We ran DFT-PBE on the Fe-Co-Ga-Al compound FeCoGaAl (P4mm, #99) and found that its mean density of states in a window of roughly ±0.4 eV centred on E_F is 0.755 states/eV per atom, its spin polarization near the Fermi level is -37.02 % and its largest on-site spin moment is 0.520 μB. We ran DFT-PBE on the (11-20) surface of cobalt silver arsenide CoAgAs2 (P-3m1, #164) (7.6 Å film) and found that its E_surf is 0.76 J m⁻². We ran DFT-r2SCAN on neutral interstitial C (C_{i}) in zirconium carbide Zr3C2 (R-3c, #167) (30-atom cell) and found that its mean density of states in a window of roughly ±0.4 eV centred on E_F is 0.476 states/eV per atom. When substitutional In on the Si site (InSi) (site 5 of 5) in PbGeSi14 (P-42m, #111) (1 in 28) is calculated with rSCAN (remark: doubtful), the net spin magnetization integrated over the cell is 0.259 μB and the largest on-site spin moment is 0.019 μB. In the lab, K2PdC2 (P-3m1) shows an optical gap of 2.55 eV (at the absorption edge's inflection point, at an unstated temperature, by diffuse reflectance, on a powder). We ran HSE06@PBE on the (11-20) surface of K2PdC2 (P-3m1) (5.2 Å film) and found that its computed energy band gap is 1.81 eV. We ran DFT-r2SCAN on the (1 1 0) surface of aluminium antimonide (F-43m, #216) (8.8 Å film) and found that its E_surf is 0.65 J m⁻². We ran DFT-PBE on Mg7Ge7C2N12 (P-1, #2) (close pair) (remark: doubtful: it includes the strain energy of another functional's geometry) and found that its pair interaction energy (negative = attractive) is -0.585 eV. When substitutional Zn on the Li site (ZnLi) in ilmenite-type lithium metaarsenate (R-3, #148) (12.5% Zn) is calculated with PBE+D3(BJ), the computed largest spacing between adjacent energy levels near the Fermi level is 3.192 eV and the computed E_gap (HOMO-LUMO) is 0.000 eV. We ran PBE+D4 on S substituting for Br in SiPBr (Ima2) (1 in 10) and found that its net spin magnetization integrated over the cell is 0.999 μB and its largest on-site spin moment is 0.239 μB. We ran LDA (VWN) on a sheet of niobium(IV) selenide (P63/mmc, #194) (3 layers) and found that its mean density of states in a window of roughly ±0.2 eV centred on E_F is 0.902 states/eV per atom. When substitutional P on the C site (PC) in TaHf5CN5 (P3m1, #156) (1 in 4) is calculated with DFT-PBE (remark: doubtful: the cells may differ in a second way, such as a distortion that only some of them made, so their differences needn't come from the stated change), the mean density of states in a window of roughly ±0.4 eV centred on E_F is 0.273 states/eV per atom. When the (10-10) surface of Li3YBi2 (P-3m1) (12.1 Å film) is calculated with DFT-PBE (remark: doubtful), the mean density of states in a window of roughly ±0.2 eV centred on E_F is 0.113 states/eV per atom.